First-principles data

r2SCAN run on Mg31Ru32AlP32 (Cm) finished: mass per unit volume = 5.95 g cm⁻³, energy relative to competing phases = 11 meV atom⁻¹, cohesive energy = 4.51 eV atom⁻¹, DOS at the Fermi level = 0.40 per eV per atom
r2SCAN+U run on Ba7La16Cu4Pt4SnO40 (P1) finished: formation energy = -2.91 eV atom⁻¹
RPBE run on Pt4SeS3 (P-4m2) (remark: +2.74 eV on another face) finished: difference in adsorption energy (O minus CO) calculated with the RPBE functional = 3.22 eV
r2SCAN run on Y16Bi15CoO48 (P1) finished: atomic volume = 16.0 A^3/atom
HSE06 run on SrCd3O4 (Cmmm) finished: atomic volume = 13.9 A^3/atom
HSE06 with spin-orbit coupling where it matters, at 300 K run on AgCuInGaTe4 (I-4) finished: hole density-of-states effective mass (HSE06) = 0.43 m₀
r2SCAN run on MgAl2S4 (Fd-3m) finished: atomic volume = 18.9 A^3/atom [measured: MgAl2S4 (Pnma): volume 19.10 Å³/atom (diffraction)]
r2SCAN run on BaPd(NO2)4·H2O (P21/c) finished: mass per unit volume = 3.37 g cm⁻³, energy relative to competing phases = 90 meV atom⁻¹, cohesive energy = 4.08 eV atom⁻¹
RPBE run on Sc3Se4 (Cmmm), (201) surface finished: RPBE Ead(CO) = -0.50 eV
BEEF-vdW, on RPBE's structures run on Hf3Ru3SnAs2 (P-62m), (11-21) surface finished: O adsorption energy (BEEF-vdW) = -2.15 eV
HSE06 run on Ge3Se2S (C2/m) finished: calculated band gap = 0.16 eV
r2SCAN run on ScNiCu (Imma), (100) surface, no spin finished: surface energy γ = 1.84 J/m²
r2SCAN run on KBaBiWO6 (F-43m) finished: atomic volume = 15.3 A^3/atom
r2SCAN+rVV10 run on TiTaMo(001) (C2/m) finished: WF = 3.71 eV
r2SCAN run on pyrochlore neodymium hafnium oxide, point defect Cu_i (remark: in a cell of 22 atoms) finished: interstitial copper binding energy = -4.44 eV, relaxation volume of one Cu interstitial = 6.0 Å3
HSE06+D3 run on Pb18ZrTiO22 (I4) finished: magnetization M = 0.00 μB/atom